Calculated properties

formula  symmetry  case  method  remark  magnetic moment [μB per atom]  experiment
monoclinic FeSi (iron monosilicide)  P2_1/c  +1.6% uniaxial strain along [100]  PBEsol+SOC  -  0.40  unstrained FeSi (phase not stated): saturation moment per atom = 0.1 μB (5 K, disordered alloy, per Fe atom, magnetisation measurements)
Fe7Al2  P-3m1  -  OFR2  -  1.67  -
rhombohedral FeCl2F6  R-3  -  optB88-vdW+SOC  -  0.22  -
orthorhombic Fe5BiSe4  Immm  -  PBEsol  not the ground state; doubtful: it relaxed to a cell whose proportions differ from the given one's by over 8%  1.30  -
orthorhombic Co2Ni2Cu3  Imm2  -  HSE06  -  0.79  -
monoclinic V2OH2F2  C2/c  -  r²SCAN0  -  0.57  -
hexagonal HoFe3B2  P6/mmm  -  MGGAC  doubtful: a reported test of magnetic order or of stability may not show what is said of it  1.46  -
tetragonal FePt3  I4/mmm  -1.5% biaxial strain in the (001) plane  LDA  -  0.88  unstrained Fe0.25Pt0.75 (alloy, Fm-3m): saturation moment per atom = 0.94 μB (4.2 K, magnetization)
L12-ordered CoPt3  -  +1% uniaxial strain along [001]  LDA+SOC  -  0.64  unstrained Co0.25Pt0.75 (Pm-3m): saturation moment per atom = 0.61 μB
tetragonal Y2TiNiSi2  P-4m2  -  vdW-DF-cx  -  0.16  -
hexagonal TiCo7  P-6m2  -  v2-sregTM  doubtful  1.09  -
trigonal V2Sn3Se10  P-3m1  at 4 GPa  HSE06+D3(BJ)  -  0.13  -
tetragonal MnCo5Sb  P4/mmm  -  PBEsol  -  0.01  -
cubic MnRuRhGe  F-43m  -3% biaxial strain in the (001) plane  r2SCAN  -  1.02  -
MnCuCoAl  F-43m  -  LDA+SOC  -  0.98  -
rhombohedral HfTi2Cr2N5  R-3m  -  HSE06  not the ground state  0.35  -